Ag2ScBO4 (I-4, No. 82)
functional: CAM-B3LYP
calculated energy gap: 5.56 eV

α-Bi2O3 (P21/c, No. 14), (001) in-plane biaxial strain of -0.8%
functional: GW (G0W0 from PBEsol)
calculated minimum direct band gap: 3.357 eV
lab value: unstrained Bi2O3 (β, tetragonal, P-421c): band gap = 2.58 eV

Ta3WCo2 (Fmm2, No. 42), (001) in-plane biaxial strain of +1.5%
functional: OFR2
volume: 15.0 Å3/atom

Ge3ScGaTe6 (R3m)
functional: rVV10
remark: without LO-TO splitting
ω_max(Γ): 223 cm-1

AgAlS2 (R-3m, No. 166)
functional: GW (G0W0 from HSE06)
calculated energy gap: 3.04 eV
lab value: AgAlS2 (I-42d): band gap = 3.19 eV (the energy of the direct band-edge exciton, at 300 K, by thermoreflectance spectroscopy, on a single crystal)

GaAlP2 (P21/m, No. 11)
functional: r²SCAN
cell length a: 6.670 Å
lattice constant b: 3.853 Å
unit cell dimension c: 6.822 Å
ρ_calc: 3.178 g cm⁻³
mean nearest-neighbour (NN) spacing: 2.300 Å
angle β between the conventional lattice vectors a and c: 109.0 °

TiRuNiAl (P4mm, No. 99)
functional: OFR2
formation enthalpy: -0.68 eV/atom

TiPtHg (P4/nmm, No. 129), +2.4% [100]/[001] shear strain
functional: HSE06
minimum optical phonon frequency ω_min at the Γ point (imaginary modes negative): 43.37 cm-1

W2Mo (Cmmm, No. 65)
functional: EAM (force field)
volume: 15.9 Å3/atom

CsCl-type CoHf
functional: HSE06
remark: not the ground state
near-Fermi-level density of states (DOS, window half-width ≈ 0.2 eV): 0.262 states/eV per atom
electron spin polarization in an energy window around E_F: 65.81 %
maximum local spin moment: 1.696 μB

KNa2Sc3Se6 (Cm, No. 8)
functional: LDA
orientationally averaged effective hole mass (harmonic average): 0.379 m_e
ΔH_mix relative to KScSe2 (R3m) and NaScSe2 (R3m): 8.871 meV per atom

KAuSe2O8 (P-1)
functional: PBEsol
minimum optical phonon frequency ω_min at the Γ point (imaginary modes negative): 53.99 cm-1
relative permittivity ε_r (electronic contribution, averaged over directions): 2.979
long-wavelength refractive index n_∞ averaged over polarisation directions: 1.726